First-principles data

Al₂Zr (Fd3̄m)
functional: r2SCAN
mean atomic volume: 17.6 Å³/atom

PbSiCSe (R3m), at 2 GPa
functional: r2SCAN
remark: doubtful
hole effective mass (harmonic mean over directions): 0.820 m0

Cu2HgSnSe4 (I-4)
functional: PBE
mean atomic volume: 25.6 Å³/atom
expt.: Cu2HgSnSe4 (I-42m): volume 24.25 Å³/atom (diffraction)

Au₄Ru (R3̄m)
functional: SevenNet-0 (machine-learned potential)
Voigt–Reuss–Hill shear modulus: 23.75 GPa
VRH Young's modulus: 67.02 GPa
stiffness matrix element C11: 212.9 GPa
stiffness matrix element C12: 134.3 GPa
stiffness matrix element C13: 89.97 GPa
stiffness matrix element C33: 133.6 GPa